W2MoC3 [P-6m2]
functional: revPBE
calculated band gap: 0.00 eV

Al3SbAs2 [I-4m2]
functional: r2SCAN+D3(BJ)
calculated band gap: 1.51 eV

InAl2P2Sb [I-4m2]
functional: HSE06@PBE
calculated band gap: 1.64 eV

LiYS2 [R-3m], on the lattice of LiYSe2
functional: HSE06@PBE
calculated band gap: 3.34 eV

zinc-blende AlAs, +2.25% uniaxial strain along [111], other dimensions held
functional: DFT (PBE)
calculated band gap: 1.47 eV
measured: unstrained AlAs (F-43m): band gap 2.16 eV (approximate)

delta′-NbN [P63/mmc]
functional: AM05
calculated band gap: 0.00 eV
measured: NbN (δ, cubic, Fm-3m): band gap 0 eV (a metal, no gap)

ordered Ga0.5Al0.5N [R3m]
functional: DFT (r2SCAN)
calculated band gap: 3.20 eV

zinc-blende CdSe, +1% biaxial strain in the (001) plane, other dimensions held
functional: HSEsol
calculated band gap: 1.37 eV
measured: unstrained CdSe (sphalerite, F-43m): band gap 1.7 eV (300 K, direct)

zinc-blende AlP [F-43m], +1% biaxial strain in the (001) plane
functional: revPBE+D3
calculated band gap: 1.52 eV
measured: unstrained AlP (F-43m): band gap 2.5 eV (300 K)

MgZnO2 [P4/mmm], +0.8% biaxial strain in the (110) plane
functional: DFT (LDA)
calculated band gap: 1.51 eV
measured: MgZnO2 (alloy, P63mc): band gap 4.5 eV (film)

half-Heusler ScNiSb, at 7.5 GPa
functional: GW (G₀W₀@PBE)
calculated band gap: 0.70 eV
measured: ScNiSb (F-43m) at ambient pressure: band gap 0.38 eV (Arrhenius fit of resistivity)

BaAlGeH [P3m1], at 2 GPa
functional: hybrid DFT (HSE06)
calculated band gap: 1.21 eV

In [I4/mmm], +1.5% biaxial strain in the (001) plane
functional: DFT (PBEsol)
calculated band gap: 0.00 eV
measured: unstrained In (I4/mmm): band gap 0 eV (a metal, no gap)

cubic Laves phase Au2Bi, at 4 GPa
functional: DFT (LDA)
calculated band gap: 0.00 eV
measured: Au2Bi (Fd-3m) at ambient pressure: band gap 0 eV (a metal, no gap)

hcp Cd
functional: DFT (r2SCAN)
calculated band gap: 0.00 eV
measured: band gap 0 eV (a metal, no gap)

cubic diamond (C), -1.6% biaxial strain in the (001) plane
functional: DFT (PBEsol)
calculated band gap: 3.82 eV
measured: unstrained C (diamond, Fd-3m): band gap 5.6 eV (0 K)

B2AsSb [R3m], at 2 GPa
functional: DFT (PBE)
calculated band gap: 0.69 eV

3R-AgInO2
functional: HSE06@PBE
calculated band gap: 1.55 eV
measured: band gap 2.05 eV (3-layer polytype, powder, diffuse reflectance)

ZnSe [F-43m], on the lattice of ZnS
functional: GW (G₀W₀@PBE)
calculated band gap: 3.13 eV
measured: unstrained ZnSe (phase not stated): band gap 2.7 eV (300 K, direct; zincblende and wurtzite not distinguished)

3C-SiC [F-43m], -3.6% biaxial strain in the (001) plane, other dimensions held
functional: HSE06@PBE
calculated band gap: 2.02 eV
measured: unstrained SiC (3C, F-43m): band gap 2.2 eV (298 K)

rock-salt BaS [Fm-3m], at 3 GPa
functional: GW (G₀W₀@PBE)
calculated band gap: 3.27 eV
measured: BaS (rock salt, Fm-3m) at ambient pressure: band gap 3.8 eV

3C-GaP, on the lattice of AlP
functional: DFT (PBEsol)
calculated band gap: 1.49 eV
measured: unstrained GaP (F-43m): band gap 2.26 eV (approximate)

ScBO3 [R-3c], on the lattice of LuBO3
functional: DFT (PBEsol)
calculated band gap: 3.69 eV

Ga2AlN3 [I-4m2]
functional: HSE06@PBE
calculated band gap: 3.76 eV
measured: Ga2AlN3 (alloy, P63mc): band gap 4.09 eV (film, photoluminescence peak)